When TlScTe2 (space group R-3m) is calculated with PET-OMat-S (machine-learned potential), the mean atomic volume is 32.2 Å^3/atom. When RuCu3 (space group Cmmm) is calculated with PET-OMat-S (machine-learned potential) (remark: without LO-TO splitting), the maximum zone-center phonon frequency (no LO-TO splitting) is 260 cm⁻¹. We ran PBE on ordered Ba0.5Sr0.5ZrO3 (space group #160) and found that its electron effective mass m* is 0.56 m₀. We ran PET-OMAD-S (machine-learned potential) on VWCO (space group #160) and found that its Voigt–Reuss–Hill shear modulus is 36.67 GPa, its Hill-averaged Young's modulus is 103.8 GPa, its elastic stiffness coefficient c11 is 248.8 GPa, its elastic stiffness coefficient c12 is 172.3 GPa, its elastic stiffness coefficient c13 is 189.9 GPa and its elastic stiffness coefficient c33 is 247.5 GPa. When Rb2PdC2 (space group P-3m1) (+0.75% biaxial strain in the (0001) plane) is calculated with PBE, the ΔE vs. the undeformed cell is 0.331 meV atom⁻¹ and the mean biaxial stress (tension positive) is 0.342 GPa. We ran PBEsol on ordered Cd0.2Zn0.8S0.2Se0.8 (space group #44) and found that its electron effective mass m* is 0.10 m₀. When Ni6SbS2 (space group #107) is calculated with LDA, the N(E) within ~0.2 eV of E_F is 0.804 states/eV per atom. We ran SCAN on potassium zirconium molybdenum oxide (K2ZrMoO6) (space group #123) (at p = 6 GPa) and found that its mean atomic volume is 12.8 Å^3/atom. When K3Cl2I (space group #187) (at p = 6 GPa) is calculated with LDA, the volumetric strain is -17.16 %. We ran PBEsol on tantalum niobium oxide (TaNbO5) (space group #6) (ε_[001] = +1%, uniaxial) and found that its longest O–neighbour distance in the first coordination sphere is 2.163 Å and its average lateral strain is -0.441 %. We ran r2SCAN+D3(BJ) on CuCdGe2O6 (space group #146) and found that its N(E) within ~0.2 eV of E_F is 0.357 states/eV per atom, its spin polarization near E_F is -100 % and its maximum atom-resolved spin moment is 0.644 μ_B. We ran PBE on intermetallic NaMnBi (space group #129) and found that its mean atomic volume is 25.7 Å^3/atom. When indium gallium aluminum arsenide (In4GaAlAs6) (space group #8) is calculated with LDA, the formation energy from the elements is -0.25 eV atom⁻¹. We ran rVV10 on MnFe2Co (space group Cmmm) (+4.5% biaxial strain in the (100) plane) and found that its net magnetic moment μ is 1.80 Bohr magnetons per atom. When iron rhodium boride (Fe3Rh20B6) (space group #225) is calculated with PBE, the net magnetic moment μ is 0.37 Bohr magnetons per atom. When Ga3AlN4 (space group P-43m) (+1% biaxial strain in the (110) plane) is calculated with PET-OMat-S (machine-learned potential), the mean atomic volume is 11.6 Å^3/atom. We ran HSE06 on TiSi3C4 (space group #156) and found that its calculated E_gap is 1.55 eV. We ran PET-OMat-S (machine-learned potential) on ScPb2TaO6 (space group C2/m) and found that its wavenumber of the lowest-lying optical phonon at the Brillouin zone centre (negative if imaginary) is -46.63 cm⁻¹. When intermetallic AlSn (space group #187) is calculated with r2SCAN (remark: doubtful: it includes the strain energy of another functional's geometry), the formation energy from the elements is 0.26 eV atom⁻¹. When AgBr (space group F-43m) is calculated with RPBE+D3, the calculated minimum direct band gap is 1.355 eV. In experiments on AgBr (phase not stated), the smallest direct gap is 4.44 eV (4.2 K, exciton peak plus binding energy, optical absorption). When intermetallic Ta2MoZn (space group #225) is calculated with PBEsol, the B_0 is 207 GPa. When tungsten bismuth bromide (WBiBr) (space group #187) is calculated with PBE+D3(BJ), the N(E) within ~0.2 eV of E_F is 0.845 states/eV per atom. When L10 FePd (space group P4/mmm) (spins alternating (100) planes) is calculated with PBEsol, the calculated E_gap is 0.00 eV. When ordered Sn0.5Ge0.5Te (space group #123) is calculated with AM05, the formation energy from the elements is -0.15 eV atom⁻¹. When magnesium zinc oxide (Mg2ZnO3) (space group #164) is calculated with PBE+D3(BJ), the m_h* (harmonic average over directions) is 1.108 m₀. When a sheet of GeP (-0.5% biaxial strain in its plane) is calculated with PBEsol, the ionisation energy is 5.61 eV. When a freestanding sheet of copper(II) fluoride is calculated with rSCAN, the net magnetic moment μ is 0.33 Bohr magnetons per atom. When NaH2AlCO5 (space group #74) is calculated with PBEsol, the mean atomic volume is 9.7 Å^3/atom. In experiments on it, the volume is 9.84 Å³/atom (diffraction). We ran SevenNet-l3i5 (machine-learned potential) on BaSr2Hf3O9 (space group P4/mmm) and found that its Voigt–Reuss–Hill shear modulus is 96.60 GPa, its Hill-averaged Young's modulus is 241.7 GPa, its elastic stiffness coefficient c11 is 327.6 GPa, its elastic stiffness coefficient c12 is 79.82 GPa, its elastic stiffness coefficient c13 is 78.38 GPa and its elastic stiffness coefficient c33 is 326.9 GPa. When ordered W0.5Mo0.5N (space group #156) (+0.5% (0001) biaxial strain) is calculated with LDA, the mean atomic volume is 9.9 Å^3/atom. When Cu2GaAlO4 (space group P2/m) (at 7.5 GPa) is calculated with PBE, the mean atomic volume is 10.4 Å^3/atom. When Ru4GeSi3 (space group R3) (+3% biaxial strain in the (0001) plane, other dimensions held) is calculated with r2SCAN, the calculated E_gap is 0.17 eV.